Computed values

formula, symmetry, theory, remark, atomic volume [Å3/atom], measured
SSe2Y2, C2/m, mBEEF, -, 28.3, -
ordered CuIn1.5Ga1.5P2S2, I222, SOGGA11, -, 21.5, -
MnCo5, Amm2, DFT-PBEsol, doubtful, 10.2, -
Mg3Zr2, R-3m, EAM (force field), -, 22.6, -
Mn2Al, I4/mmm, PET-OMat-S (machine-learned potential), -, 11.5, -
S3Se3TaW2, Cm, rVV10, -, 20.2, -
BaIrO3, P6_3mc, DFT-PBEsol, -, 14.5, BaIrO3 (Pm-3m): volume 13.79 Å³/atom (diffraction)
AuBa3, Cmcm, DFT-PBEsol, -, 44.5, -
Co6TaW3, P1, DFT-r2SCAN, -, 12.5, -
AsBrSr2, I4_1/amd, DFT-HSE06, -, 33.0, -
AlCr5, Cmmm, SevenNet-l3i5 (machine-learned potential), -, 12.2, -
ordered InGa0.5Al0.5NP, Pm, DFT-r2SCAN, -, 17.8, -
NbPdTe2, P2_1/c, rVV10, -, 25.4, -
rutile VO2, P42/mnm, DFT-r2SCAN, -, 9.8, volume 9.77 Å³/atom (diffraction)
Fe2Ni7, P-31m, PET-OMat-S (machine-learned potential), -, 11.0, -
STe, C2, r²SCAN+D3(BJ), -, 29.0, -
In2AlGa5Te4S4, Cm, rVV10, -, 28.0, -
Ga2Ru3V3, R3m, DFT-r2SCAN, -, 13.4, -
YBiO4, C2/c, DFT-PBEsol, -, 13.0, -
ordered Hf2.5Zr0.5Fe, Cm, DFT-PBEsol, -, 18.7, -
Hf2VN2, C2/m, SevenNet-0 (machine-learned potential), -, 12.7, -
AlS, Fm-3m, r²SCAN-L, -, 17.1, -
NbPt6Ti, P4/mmm, mBEEF, -, 14.8, -
L12 Pd3V, -, r²SCAN+rVV10, -, 14.4, Pd3V (I4/mmm): volume 14.34 Å³/atom (diffraction)